Crystal & Symmetry & Case & Method & Remark & Result & measured \\
\hline
RuCoAl$_{2}$ & No. 123 & (110) face, 8.2 Å film & GGA-PBEsol & - & mean NN distance 2.470 angstrom; slab thickness between the outermost nuclei 6.274 angstrom; minimum interatomic distance 2.402 angstrom & - \\
3R-WS$_{2}$ & No. 160 & two-dimensional (2D) nanosheet, 5 layers & HSE06 & doubtful & ionisation energy 5.27 eV & WS2 (R3m): ionisation energy = 5.74 eV (film, 1 layer) \\
CuAu-ordered Ga2PAs & P-4m2 & neutral As-on-Ga antisite, 32-atom cell, from the pure elements & MACE-MPA-0 (machine-learned potential) & - & formation energy 1.73 eV & - \\
TiReSi & No. 189 & (10$\bar{1}$0) face, 19.5 Å film & GGA-PBE & - & mean density of states in a window of roughly ±0.2 eV centred on E$_{F}$ 0.466 states/eV per atom & - \\